Computed values

Within DFT-LDA, BaMgF4 (barium magnesium fluoride) (Cmcm) is found to have a calculated Eg (direct) of 6.920 eV. Experimentally, BaMgF4 (Cmc21) has an optical gap of 9.5 eV (absorption onset from transmission and excitation spectra). NbNiAg (P63/mmc) was studied in r2SCAN-L, where its heat of formation equals 0.16 eV atom⁻¹.